Cu₉In₄ (P-43m, #215), at 2.5 GPa by PET-OMAD-S (machine-learned potential) (remark: without LO-TO splitting) -> highest-frequency Γ mode without LO–TO splitting 238 cm-1
CoNi4Ru2Si4 (P3m1) by PET-OMat-S (machine-learned potential) (remark: without LO-TO splitting) -> highest-frequency Γ mode without LO–TO splitting 393 cm-1
C₁₈H₁₄O₂S₂ (P-1, #2) by PET-MAD-S 1.6+D3(BJ) (machine-learned potential) (remark: without LO-TO splitting) -> highest-frequency Γ mode without LO–TO splitting 3198 cm-1
As2Se3, sheet, -1.2% biaxial strain in its plane by DFT (r2SCAN) (remark: without LO-TO splitting) -> highest-frequency Γ mode without LO–TO splitting 265 cm-1
TaW₆Al (R-3m, #166) by PET-OMat-S (machine-learned potential) (remark: without LO-TO splitting) -> highest-frequency Γ mode without LO–TO splitting 302 cm-1
Cs₂UO₄ (Cmmm, #65) by DFT-PBEsol (remark: without LO-TO splitting) -> highest-frequency Γ mode without LO–TO splitting 695 cm-1
ScIn3AlN5 (R3m) by SevenNet-0 (machine-learned potential) (remark: without LO-TO splitting) -> highest-frequency Γ mode without LO–TO splitting 683 cm-1
LiScSe2 (P3m1) by PET-OMat-S (machine-learned potential) (remark: without LO-TO splitting) -> highest-frequency Γ mode without LO–TO splitting 353 cm-1
UCuGa (P-62m, #189) by DFT (r2SCAN) (remark: doubtful; without LO-TO splitting) -> highest-frequency Γ mode without LO–TO splitting 201 cm-1
MgHgZn₂S₃Se (Cm, #8) by DFT-PBEsol (remark: without LO-TO splitting) -> highest-frequency Γ mode without LO–TO splitting 344 cm-1
CdSbI (P2₁/m, #11) by r2SCAN+D3(BJ) (remark: doubtful; without LO-TO splitting) -> highest-frequency Γ mode without LO–TO splitting 193 cm-1
cubic BaZrO3 (Pm-3m), -3% biaxial strain in the (110) plane by DFT (r2SCAN) (remark: without LO-TO splitting) -> highest-frequency Γ mode without LO–TO splitting 593 cm-1 [experiment: unstrained BaZrO3 (cubic perovskite, Pm-3m): highest zone-centre phonon = 516 cm⁻¹ (single crystal, infrared reflectivity with Kramers-Kronig analysis)]
CsKCa₂As₂ (P4mm, #99) by DFT-PBEsol (remark: without LO-TO splitting) -> highest-frequency Γ mode without LO–TO splitting 221 cm-1
La₆SiPb₂ (Amm2, #38) by SevenNet-l3i5 (machine-learned potential) (remark: doubtful; without LO-TO splitting) -> highest-frequency Γ mode without LO–TO splitting 244 cm-1
TiNbSn₂As₂ (P4mm, #99) by PET-OMAD-S (machine-learned potential) (remark: without LO-TO splitting) -> highest-frequency Γ mode without LO–TO splitting 283 cm-1
HfCr4Al3 (P4/mmm) by DFT (r2SCAN) (remark: without LO-TO splitting) -> highest-frequency Γ mode without LO–TO splitting 317 cm-1
Y₂Ni₃InGe₄ (P-4m2, #115) by DFT-PBEsol (remark: without LO-TO splitting) -> highest-frequency Γ mode without LO–TO splitting 297 cm-1
GaAl₂PAs₂ (Imm2, #44), -1% biaxial strain in the (100) plane by DFT-PBEsol (remark: without LO-TO splitting) -> highest-frequency Γ mode without LO–TO splitting 435 cm-1
SrRhO6Cl (P312) by SevenNet-0+D3(BJ) (machine-learned potential) (remark: without LO-TO splitting) -> highest-frequency Γ mode without LO–TO splitting 682 cm-1
Cs₂Cd₂AsBi (P4mm, #99) by PET-OMAD-S (machine-learned potential) (remark: without LO-TO splitting) -> highest-frequency Γ mode without LO–TO splitting 147 cm-1
CdBi2 (P-3m1) by DFT-PBEsol (remark: without LO-TO splitting) -> highest-frequency Γ mode without LO–TO splitting 98 cm-1
ScAl4N5 (Immm) by DFT-PBEsol (remark: without LO-TO splitting) -> highest-frequency Γ mode without LO–TO splitting 785 cm-1
CS₂ (P4₂/mnm, #136), +2.25% biaxial strain in the (001) plane by r2SCAN+D3(BJ) (remark: without LO-TO splitting) -> highest-frequency Γ mode without LO–TO splitting 1546 cm-1 [experiment: unstrained CS2 (Cmce): highest zone-centre phonon = 1530 cm⁻¹ (ATR infrared)]
Zr2N2Te (Immm) by SOGGA11 (remark: without LO-TO splitting) -> highest-frequency Γ mode without LO–TO splitting 628 cm-1
Li₂TlCl₅ (I4mm, #107) by DFT-PBEsol (remark: without LO-TO splitting) -> highest-frequency Γ mode without LO–TO splitting 334 cm-1
Ca₃Ga₃Sn₂VO₁₄ (P321, #150) by PET-OMAD-S+D3(BJ) (machine-learned potential) (remark: without LO-TO splitting) -> highest-frequency Γ mode without LO–TO splitting 746 cm-1
LaRuAl (C2/m, #12) by MACE-MPA-0 (machine-learned potential) (remark: without LO-TO splitting) -> highest-frequency Γ mode without LO–TO splitting 313 cm-1
HfTaAg (P4/nmm) by DFT-PBEsol (remark: without LO-TO splitting) -> highest-frequency Γ mode without LO–TO splitting 170 cm-1
C₆H₈Cl₂N₂Ni (P2/c, #13), at 3 GPa by rVV10 (remark: without LO-TO splitting) -> highest-frequency Γ mode without LO–TO splitting 3206 cm-1
FrK₂Cu₃Sb₂ (R-3m, #166) by PET-MAD-S 1.6 (machine-learned potential) (remark: without LO-TO splitting) -> highest-frequency Γ mode without LO–TO splitting 250 cm-1
Fe2CoPt8 (C2/m) by EAM (force field) (remark: without LO-TO splitting) -> highest-frequency Γ mode without LO–TO splitting 226 cm-1
Sn₃SeTe₂ (P-3m1, #164) by DFT-PBEsol (remark: without LO-TO splitting) -> highest-frequency Γ mode without LO–TO splitting 142 cm-1